According to DFT (r2SCAN), HfZr2Pd4As4 [Pm] (+0.75% uniaxial strain along [001]) has a unit-cell parameter a of 6.619 angstrom, a unit cell dimension b of 3.902 angstrom, a unit-cell edge length c of 7.750 angstrom, a density ρ of 9.011 g/cm3, a mean nearest-neighbour distance of 2.571 angstrom and a shortest Hf–neighbor distance in the first coordination shell of 2.747 angstrom. At the hybrid DFT (HSE06) level, Sc5AgS8 [F-43m] (-1% biaxial strain in the (111) plane) shows a unit-cell parameter a of 10.70 angstrom, a density ρ of 3.193 g/cm3, a mean nearest-neighbour distance of 2.491 angstrom, a shortest Sc–neighbor distance in the first coordination shell of 2.459 angstrom, a distance from Sc to its farthest first-shell neighbor of 2.659 angstrom and a strain along the (111) plane normal of 0.949 %. At the DFT (r2SCAN) level, TiNbMoCo [Imm2] shows a unit-cell parameter a of 3.211 angstrom, a unit cell dimension b of 4.254 angstrom, a unit-cell edge length c of 8.782 angstrom, a density ρ of 8.185 g/cm3 and a mean nearest-neighbour distance of 2.665 angstrom. At the DFT (r2SCAN) level, Sr2RuCuZn6 [C2/m] shows a unit-cell parameter a of 11.12 angstrom, a unit cell dimension b of 6.443 angstrom, a unit-cell edge length c of 6.816 angstrom, a density ρ of 5.923 g/cm3, a mean nearest-neighbour distance of 2.558 angstrom and a conventional unit-cell parameter β of 122.8 degrees. At the DFT (r2SCAN) level, Zr5Cr [Cmmm] shows a unit-cell parameter a of 4.916 angstrom and a unit cell dimension b of 15.14 angstrom. According to DFT (r2SCAN), ordered V2CSn0.5Ge0.5 [P-6m2] has a unit-cell parameter a of 3.051 angstrom, a unit-cell edge length c of 12.46 angstrom, a density ρ of 6.928 g/cm3 and a mean nearest-neighbour distance of 2.211 angstrom. According to r2SCAN+rVV10, HfTeSe4 [P2/m] has a unit-cell parameter a of 6.167 angstrom, a unit cell dimension b of 3.837 angstrom, a unit-cell edge length c of 6.791 angstrom, a density ρ of 6.428 g/cm3, a mean nearest-neighbour distance of 2.699 angstrom and a conventional unit-cell parameter β of 90.75 degrees. At the DFT (r2SCAN) level, Cu2ZnO4 [I4_1/a] (under biaxial strain of +2.4% in the (001) plane) shows a unit-cell parameter a of 5.476 angstrom, a unit-cell edge length c of 9.266 angstrom, a density ρ of 6.130 g/cm3, a mean nearest-neighbour distance of 1.893 angstrom, a shortest Cu–neighbor distance in the first coordination shell of 1.836 angstrom and a distance from Cu to its farthest first-shell neighbor of 1.841 angstrom. At the hybrid DFT (HSE06) level, CaSnO3 [R-3] (-4.5% biaxial strain in the (0001) plane) shows a unit-cell parameter a of 5.253 angstrom, a unit-cell edge length c of 15.98 angstrom, a density ρ of 5.393 g/cm3, a mean nearest-neighbour distance of 2.061 angstrom, a shortest Ca–neighbor distance in the first coordination shell of 2.237 angstrom and a distance from Ca to its farthest first-shell neighbor of 2.446 angstrom. When unstrained CaSnO3 (R-3) is measured, a = 5.487, c = 15.287 Å (diffraction). When unstrained CaSnO3 (perovskite type, Pnma) is measured, the density is 5.572 g/cm³ (X-ray cell volume). At the DFT (r2SCAN) level, Hf2PtGe [P2_1/m] (under biaxial strain of +0.5% in the (001) plane) shows a unit-cell parameter a of 5.434 angstrom, a unit cell dimension b of 3.863 angstrom, a unit-cell edge length c of 7.680 angstrom, a density ρ of 13.67 g/cm3, a mean nearest-neighbour distance of 2.675 angstrom and a shortest Ge–neighbor distance in the first coordination shell of 2.618 angstrom. According to r2SCAN+D3(BJ), TiMoReS6 [Cm] (uniaxial strain ε = +3.6% along [100]) has a unit-cell parameter a of 15.80 angstrom, a unit cell dimension b of 3.191 angstrom, a unit-cell edge length c of 6.996 angstrom, a density ρ of 5.306 g/cm3, a mean nearest-neighbour distance of 2.387 angstrom and a shortest Mo–neighbor distance in the first coordination shell of 2.394 angstrom. According to hybrid DFT (HSE06), Cu2ZnSiS2Se2 [Fmm2] (at 4 GPa) has a unit-cell parameter a of 7.432 angstrom, a unit cell dimension b of 7.582 angstrom, a unit-cell edge length c of 10.71 angstrom, a density ρ of 4.870 g/cm3, a mean nearest-neighbour distance of 2.224 angstrom and a shortest Zn–neighbor distance in the first coordination shell of 2.358 angstrom. At the DFT (PBEsol) level, HoSe [I4/mmm] (remark: doubtful) shows a unit-cell parameter a of 4.074 angstrom and a distance from Ho to its farthest first-shell neighbor of 2.881 angstrom. At the DFT (r2SCAN) level, Ru3Ir4Co [Amm2] shows a unit-cell parameter a of 3.784 angstrom, a unit cell dimension b of 7.578 angstrom, a unit-cell edge length c of 7.561 angstrom, a density ρ of 17.33 g/cm3, a mean nearest-neighbour distance of 2.635 angstrom and a shortest Co–neighbor distance in the first coordination shell of 2.640 angstrom. According to DFT (PBEsol), MgCo6GaC2 [Fm-3m] (spins ferromagnetic) has a unit-cell parameter a of 7.410 angstrom, a density ρ of 7.699 g/cm3 and a mean nearest-neighbour distance of 2.006 angstrom. According to DFT (r2SCAN), HfNbZr2Ti4As4 [Amm2] has a unit-cell parameter a of 5.308 angstrom, a unit cell dimension b of 5.309 angstrom, a unit-cell edge length c of 14.66 angstrom, a density ρ of 7.599 g/cm3 and a mean nearest-neighbour distance of 2.692 angstrom. At the DFT (PBEsol) level, CoPd5 [R32] (under biaxial strain of -1% in the (0001) plane) shows a unit-cell parameter a of 4.646 angstrom, a unit-cell edge length c of 13.46 angstrom, a density ρ of 11.71 g/cm3, a mean nearest-neighbour distance of 2.676 angstrom, a shortest Co–neighbor distance in the first coordination shell of 2.682 angstrom and a distance from Co to its farthest first-shell neighbor of 2.721 angstrom. At the HSE06+D3 level, Bi3S3O2 [I4/mmm] (at 2 GPa) shows a unit-cell parameter a of 3.894 angstrom, a unit-cell edge length c of 41.92 angstrom, a density ρ of 7.891 g/cm3, a mean nearest-neighbour distance of 2.381 angstrom, a shortest O–neighbor distance in the first coordination shell of 2.317 angstrom and a distance from O to its farthest first-shell neighbor of 2.318 angstrom. Experiment gives Bi3S3O2 (I4/mmm) at ambient pressure a = 3.967, c = 41.285 Å (diffraction). At the r2SCAN+D3(BJ) level, Mo3ReS6Te2 [Cm] (at 2 GPa) shows a unit-cell parameter a of 25.86 angstrom, a unit cell dimension b of 3.208 angstrom, a unit-cell edge length c of 5.598 angstrom, a density ρ of 6.703 g/cm3, a mean nearest-neighbour distance of 2.438 angstrom and a shortest Re–neighbor distance in the first coordination shell of 2.357 angstrom. At the DFT (r2SCAN) level, Cu2HgSnS4 [I-42m] (6 GPa) shows a unit-cell parameter a of 5.462 angstrom, a unit-cell edge length c of 10.66 angstrom, a density ρ of 6.000 g/cm3, a mean nearest-neighbour distance of 2.300 angstrom, a shortest S–neighbor distance in the first coordination shell of 2.248 angstrom and a distance from S to its farthest first-shell neighbor of 2.513 angstrom. In the lab, Cu2HgSnS4 (stannite, I-42m) at ambient pressure shows a = 5.566, c = 10.88 Å (300 K) and a density of 5.646 g/cm³ (300 K, X-ray). According to DFT (r2SCAN), Fe4Co3NiB4 [Amm2] has a unit-cell parameter a of 7.074 angstrom, a unit cell dimension b of 4.167 angstrom, a unit-cell edge length c of 7.244 angstrom, a density ρ of 7.810 g/cm3 and a mean nearest-neighbour distance of 2.114 angstrom. At the rev-vdW-DF2 level, HfZrV2Se8 [P2/m] shows a unit-cell parameter a of 6.215 angstrom, a unit cell dimension b of 3.594 angstrom, a unit-cell edge length c of 12.00 angstrom, a density ρ of 6.215 g/cm3, a mean nearest-neighbour distance of 2.593 angstrom and a conventional unit-cell parameter β of 90.02 degrees. At the hybrid DFT (HSE06) level, tetragonal CaTiO3 shows a unit-cell parameter a of 5.362 angstrom, a unit-cell edge length c of 7.754 angstrom, a density ρ of 4.051 g/cm3 and a mean nearest-neighbour distance of 2.039 angstrom. In experiments on CaTiO3 (I4/mcm), a = 5.498, c = 7.783 Å (298 K, diffraction). In experiments on CaTiO3 (Pnma), the density is 4.1 g/cm³ (293 K). According to DFT (r2SCAN), ZrSnS2Se2 [Cm] (under biaxial strain of +3% in the (010) plane) has a unit-cell parameter a of 13.53 angstrom, a unit cell dimension b of 7.449 angstrom, a unit-cell edge length c of 7.734 angstrom, a density ρ of 4.468 g/cm3, a mean nearest-neighbour distance of 2.603 angstrom and a shortest Sn–neighbor distance in the first coordination shell of 2.594 angstrom. According to r2SCAN+rVV10, C12H4I4O2S4 [P-1] (at 2 GPa) has a unit-cell parameter a of 6.645 angstrom, a unit cell dimension b of 7.125 angstrom, a unit-cell edge length c of 9.508 angstrom, a density ρ of 3.461 g/cm3, a mean nearest-neighbour distance of 1.425 angstrom and a shortest H–neighbor distance in the first coordination shell of 1.079 angstrom. Measurements on C12H4I4O2S4 (P-1) find a = 7.1, b = 7.729, c = 9.751 Å (single crystal, 300 K, synchrotron single-crystal X-ray diffraction, on the paper's own axes). At the DFT (PBEsol) level, Mg3Pb4S3Se4 [R3m] shows a unit-cell parameter a of 4.024 angstrom, a unit-cell edge length c of 70.81 angstrom, a density ρ of 6.592 g/cm3 and a mean nearest-neighbour distance of 2.824 angstrom. According to DFT (PBEsol), ordered SrAgP0.5Sb0.5 [P-6m2] has a unit-cell parameter a of 4.562 angstrom, a unit-cell edge length c of 8.355 angstrom, a density ρ of 5.997 g/cm3, a mean nearest-neighbour distance of 2.854 angstrom, a shortest Sr–neighbor distance in the first coordination shell of 3.296 angstrom and a distance from Sr to its farthest first-shell neighbor of 3.429 angstrom. At the DFT (PBEsol) level, Co3Ni [P63/mmc] shows a unit-cell parameter a of 4.904 angstrom, a unit-cell edge length c of 3.970 angstrom, a density ρ of 9.456 g/cm3 and a mean nearest-neighbour distance of 2.436 angstrom. According to DFT (r2SCAN), RbUO3Cl [P2_1/m] has a unit-cell parameter a of 7.402 angstrom, a unit cell dimension b of 4.121 angstrom, a unit-cell edge length c of 8.634 angstrom, a density ρ of 5.303 g/cm3, a mean nearest-neighbour distance of 2.247 angstrom and a conventional unit-cell parameter β of 104.6 degrees. When it is measured, a = 7.36, b = 4.113, c = 8.556 Å (single crystal, 296 K, single-crystal X-ray diffraction, on the paper's own axes). According to DFT (r2SCAN), HfZr3Sb2As2 [P3m1] has a unit-cell parameter a of 3.927 angstrom, a unit-cell edge length c of 13.31 angstrom, a density ρ of 7.899 g/cm3 and a mean nearest-neighbour distance of 2.745 angstrom. According to HSE06+D3, 1T-SnSe2 [P-3m1] has a unit-cell parameter a of 3.813 angstrom, a unit-cell edge length c of 6.421 angstrom, a density ρ of 5.683 g/cm3, a mean nearest-neighbour distance of 2.700 angstrom, a shortest Sn–neighbor distance in the first coordination shell of 2.700 angstrom and a distance from Sn to its farthest first-shell neighbor of 2.700 angstrom. Experimentally, SnSe2 (P-3m1) has a = 3.811, c = 6.137 Å (powder X-ray diffraction) and a density of 6.01 g/cm³ (trigonal). At the DFT (r2SCAN) level, ordered Sn0.2Ge0.8Se0.6Te0.4 [I4mm] (under biaxial strain of -1% in the (110) plane) shows a unit-cell parameter a of 4.129 angstrom, a unit-cell edge length c of 29.80 angstrom, a density ρ of 5.893 g/cm3, a mean nearest-neighbour distance of 2.674 angstrom, a shortest Ge–neighbor distance in the first coordination shell of 2.536 angstrom and a distance from Ge to its farthest first-shell neighbor of 3.316 angstrom.